Simulation summary

Within r2SCAN+rVV10, K2Si2O5 (P63) is found to have an atomic volume of 16.6 Å^3/atom. In the lab, K2Si2O5 (Cc) shows a volume of 15.15 Å³/atom (150 K, diffraction). WBaN3 (P1) was studied in DFT-PBEsol, where its atomic volume equals 15.2 Å^3/atom.